Within EAM (force field), the Co-Cu compound CoCu [P-6m2, no. 187] is found to have a Voigt–Reuss–Hill shear modulus of 60.97 GPa, a Hill-averaged Young's modulus of 159.9 GPa, a C11 of 236.2 GPa, a C12 of 120.5 GPa, a C13 of 71.92 GPa and a C33 of 267.9 GPa.

Experiment gives AgGaSe2 (I-42d) a C11 of 80.1 GPa (inelastic neutron scattering), a C12 of 51.6 GPa (inelastic neutron scattering) and a C13 of 52.6 GPa (inelastic neutron scattering). Within PBEsol, chalcopyrite AgGaSe2 [I-42d] is found to have a Voigt–Reuss–Hill shear modulus of 18.49 GPa, a Hill-averaged Young's modulus of 50.33 GPa, a C11 of 79.20 GPa, a C12 of 53.87 GPa and a C13 of 52.19 GPa.

Within MACE-MPA-0 (machine-learned potential), CoNi3SiV3 [Pm, no. 6] is found to have a Voigt–Reuss–Hill shear modulus of 46.99 GPa, a Hill-averaged Young's modulus of 130.1 GPa, a VRH Poisson's ratio of 0.384, a polycrystalline P-wave velocity of 5.799 km s⁻¹, a polycrystalline transverse sound velocity of 2.514 km s⁻¹ and a Debye temperature derived from elastic moduli of 373.3 K.

When ZnO (P63mc) is measured, the shear modulus is 45.6 GPa (ceramic, pore-free) and the Young's modulus is 119 GPa (ceramic, 298 K, 0.5% porosity). zinc oxide (ZnO) [F-43m, no. 216] was studied in PBE, where its Voigt–Reuss–Hill shear modulus equals 40.60 GPa, its Hill-averaged Young's modulus equals 110.3 GPa, its C11 equals 157.2 GPa, its C12 equals 116.9 GPa and its C44 equals 64.64 GPa.